[HSE] Cd2Zn3BeS4Se2 (P1): computed band gap = 2.82 eV
[r²SCAN] Mg5CaSe6 (C2/m), biaxially strained by -1% in the (100) plane: longest distance from Ca to its first shell of neighbours = 2.867 Å, strain normal to the (100) plane = 0.571 %
[HSE] MoLuO4F (P-1): computed band gap = 5.55 eV
[HSE06+D3(BJ)] CH2N4 (P1) (remark: without LO-TO splitting): highest zone-center phonon = 3306 cm⁻¹
[GGA-PBEsol] zinc-blende SiGe: formation energy = 0.02 eV per atom
[r²SCAN] In2Pd (I4/mcm): bulk modulus = 87 GPa
[GGA-PBEsol] AlZn3 (C2/m), (010) biaxial strain, ε∥ = +2%, ε⊥ = 0: density of states within about 0.2 eV of the Fermi level = 0.299 states/eV per atom, mean Fermi velocity = 13.38 10⁵ m/s, mean in-plane stress, positive in tension = 3.713 GPa
[HSE] LuNaPoTe (R-3m): computed band gap = 1.61 eV
[r²SCAN] Li2CdSnTe3Se (Cm): formation energy = -0.73 eV per atom
[DD-RSH-CAM] GaAg2BSSe3 (P1): computed band gap = 2.49 eV
[r²SCAN] 15R-ZnS (R3m), biaxially strained by -0.8% in the (0001) plane: lattice constant a = 3.777 Å, lattice constant c = 47.03 Å, density = 4.178 g/cm³, mean distance to the nearest neighbour = 2.323 Å, shortest distance from S to its first shell of neighbours = 2.322 Å, longest distance from S to its first shell of neighbours = 2.334 Å; vs expt.: unstrained ZnS (15R, R3m): a = 3.82, c = 46.8 Å (hexagonal axes); unstrained ZnS (wurtzite, P63mc): density 4 g/cm³
[GGA-PBEsol] Zr2CP (R-3m): formation energy = -1.16 eV per atom
[HSE] Co4IrMn (F-43m): volume = 12.4 Å³ per atom
[HSE] GaCuLaMg (F-43m): computed band gap = 0.00 eV
[r²SCAN] PtAlGe (F-43m), on the lattice of PtAlSn: lowest optical phonon at the zone centre (negative if imaginary) = 121.5 cm⁻¹
[GGA-PBEsol] Ba2SbNbO6 (C2/m): bulk modulus = 135 GPa
[r²SCAN] Au4InSn3 (Pmm2), on the lattice of Au4AgSn3: lowest optical phonon at the zone centre (negative if imaginary) = 33.11 cm⁻¹
[r²SCAN] GaB3Sb4 (Pmm2): highest zone-centre vibration of the computed cell = 589.6 cm⁻¹
[HSE] Zn2MgO3 (I-4m2), external pressure of 5 GPa: computed smallest direct gap = 3.267 eV; vs expt.: Zn2MgO3 (alloy, P63mc): band gap 3.99 eV (film, optical transmission)
[GGA-PBEsol] TlAl2Mn3Ti6 (Cmmm): volume = 14.8 Å³ per atom
[GGA-PBEsol] AgScOSe (P4/nmm): formation energy = -1.82 eV per atom
[r²SCAN] VRh2Pd (P4/mmm) (remark: doubtful: the average over energy may be far from the value at the Fermi level itself, and can even change the other way): density of states within about 0.2 eV of the Fermi level = 0.902 states/eV per atom
[HSE] LiK2I2Br (Immm): computed smallest direct gap = 5.091 eV
[optB88-vdW] AlZnMoTi (Pmmm): density of states within about 0.2 eV of the Fermi level = 0.514 states/eV per atom, mean Fermi velocity = 4.187 10⁵ m/s